Computed values

* InAlO₃ [R3c], [11̄00] axis strained uniaxially by +0.75%: GGA-PBEsol volume 10.2 Å³ per atom
* Ga₃PSb₂ [Imm2], (010) biaxial strain, ε = -3.6%: WC volume 24.4 Å³ per atom
* In₂GaN₃ [P3m1]: PET-OMat-S+D3(BJ) (machine-learned potential) volume 14.3 Å³ per atom
* titanium orthosilicate [C2], [001] axis strained uniaxially by +1.5%: GGA-PBEsol volume 18.5 Å³ per atom
* Al₃Cu [I4/mmm]: GGA-PBE volume 15.2 Å³ per atom
* NiCuIn [P3m1], P = 10 GPa: SevenNet-0 (machine-learned potential) volume 13.6 Å³ per atom
* Mg₃Zn₄O₇ [Cm], 52% unlike-species pairs, Cm ordering: rigid-ion Morse (force field) volume 11.9 Å³ per atom
* EuGe2-type barium disilicide: WC volume 24.7 Å³ per atom; vs expt.: volume = 25.20 Å³/atom (diffraction)
* SnSi₅C₆ [C2], (100) biaxial strain, ε = +2.4%: SevenNet-0 (machine-learned potential) volume 11.8 Å³ per atom
* TaCoCu [Cmcm]: EAM (force field) volume 13.2 Å³ per atom
* Au₂PCl [R3m]: GGA-PBE volume 23.1 Å³ per atom
* CoPd [P3m1], (112̄0) biaxial strain, ε = +2%: SevenNet-0 (machine-learned potential) volume 13.9 Å³ per atom
* Hg₄S₃Se [R3̄m], P = 1.5 GPa: WC volume 20.2 Å³ per atom
* NbTi₃Si₂Ge₂ [Pmmm], [001] axis strained uniaxially by -1.5%: LDA volume 14.8 Å³ per atom
* Zn₂AsI [R3m], (0001) biaxial strain, ε = +1%: PET-OMat-S (machine-learned potential) (remark: doubtful: it relaxed to a cell whose proportions differ from the given one's by over 8%) volume 31.2 Å³ per atom
* CoCuAl₂ [P4/mmm]: GGA-PBE volume 12.5 Å³ per atom